formula	space group	system	expt.	method	remark	result
ScNiAl2	#63	-	-	r2SCAN	-	degree of elongation of the equilibrium particle shape 1.01; particle flatness (Wulff model) 1.097; proportion of the equilibrium particle surface occupied by the dominant facet type 32 %; average surface energy γ_avg of the Wulff particle 1.79 J m-2; formation energy E_f of 5 nm NPs -0.465 eV per atom; equilibrium crystal shape (ECS) sphericity Ψ 0.96
Hg3Cd8FeTe12	#1	-	-	r2SCAN+rVV10	-	formation energy from the elements -0.37 eV per atom
Li7TaO6	#1	-	-	HSE06	-	calculated E_gap 6.18 eV
nevskite (BiSe)	P-3m1	-	-	r2SCAN+D4	-	magnetic moment per atom 0.00 μB per atom
C4P2F12	#14	-	-	r2SCAN+rVV10	-	formation energy from the elements -1.54 eV per atom
RbAuSnSe3	#12	-	-	r2SCAN+rVV10	-	D_calc 5.51 g/cm3; energy above the lowest-energy combination of other phases 42 meV per atom; cohesive energy (E_coh) 3.32 eV per atom
Cu8Ga7SbO16	#12	-	-	r2SCANh	-	V/N 11.4 Å3/atom
Na2MgBr4	Cmmm	(100) surface	-	r2SCAN+rVV10	-	surface energy 0.30 J m-2
Cd2SiS4 (101)	#121	-	-	the study of adsorption in HSE06+D4 (starting from r2SCAN's structures)	-	energy of adsorption of hydrogen from D4-corrected HSE06 1.68 eV
Y2Te4O11	#15	-	-	an optimally tuned hybrid (PBE-based)	-	tuned fraction of short-range exact exchange 23.4 %; quadratic spread of the Wannier function used to tune the functional 0.97 Å²
Na2NbI6	P321	-	-	r2SCAN+rVV10	-	calculated E_gap 0.24 eV
LaN	#107	-	LaN (Fm-3m): bulk modulus = 135.5 GPa (powder, high-pressure XRD)	r2SCAN	-	incompressibility 117 GPa
H14SiC4N2F6	#2	-	volume = 8.58 Å³/atom (296 K, diffraction)	r2SCAN+rVV10	-	V/N 7.9 Å3/atom
Pd4CuGa	#12	species: O2	-	r2SCAN	-	energy released on O2 uptake 4.17 eV per molecule; relative mass taken up as O2 in the first step 1.3 %
Nb6C5 (210)	#47	-	-	r2SCAN	-	surface energy 2.20 J m-2
LaRuSiN	P4/nmm	-	-	r2SCAN	-	D_calc 6.23 g/cm3; energy above the lowest-energy combination of other phases 471 meV per atom; cohesive energy (E_coh) 5.67 eV per atom; total DOS at the Fermi energy 0.37 per eV per atom
Zn8Al15MoO32	#166	-	-	r2SCANh	-	V/N 9.5 Å3/atom
Ba2SrIrO6	C2/m	-	Ba2SrIrO6 (R-3m): volume = 15.63 Å³/atom (298 K, diffraction)	r2SCAN+rVV10	-	V/N 15.5 Å3/atom
Ta3C (001)	#12	slab: large	-	RPBE	-	DFT-RPBE adsorption energy E_ads of N -3.12 eV
Bi3SbSe6	#160	-	-	r2SCAN+rVV10	-	shear modulus 21 GPa; Young's modulus E 52 GPa
Nb5Si2As	#140	-	-	r2SCAN+rVV10	-	formation energy from the elements -0.73 eV per atom
YSi2 (10-11)	#191	-	-	r2SCAN	-	energy of hydrogen adsorption with the regularized-restored SCAN (r²SCAN) functional -0.01 eV
SrPdIn6	#123	neutral In monovacancy (V_{In}), In-rich	-	r2SCAN	-	E_f 0.42 eV
cubic BaPbO3 (100)	-	-	-	r2SCAN+rVV10	-	surface energy 1.08 J m-2
Nd4O4Se3	#38	-	-	r2SCAN	-	incompressibility 88 GPa
MoGaSi	#63	-	-	r2SCAN	-	magnetic moment per atom 0.00 μB per atom
LiTbCu2P2 (0001)	#164	-	-	r2SCAN	on (0001), N next to Li, H to Li and P	dissociation barrier of adsorbed NH3 (r2SCAN) 1.49 eV; r²SCAN barrier height E_b for dissociative chemisorption of gaseous NH3 0.78 eV; TS energy for NH3 bond scission calculated with the r2SCAN meta-GGA 0.784 eV
rock-salt ZrN	Fm-3m	(100) surface, sites: 1	-	RPA, on RPBE's structures	-	E_ads(H) from the RPA -0.08 eV
AlN	-	neutral Al monovacancy (V_{Al}), Al-rich	-	r2SCAN	-	E_f 9.56 eV
Rb4Mn3F10	#139	-	-	r2SCAN+U	-	magnetic moment per atom 0.00 μB per atom
Pb3V2O8	#166	non-spin-polarized	Pb3V2O8 (P21/c): formation enthalpy = -2374 kJ/mol (298 K)	r2SCAN+U	-	formation energy from the elements -1.99 eV per atom
CaIn2P2	P63/mmc	-	-	r2SCAN	-	magnetic moment per atom 0.00 μB per atom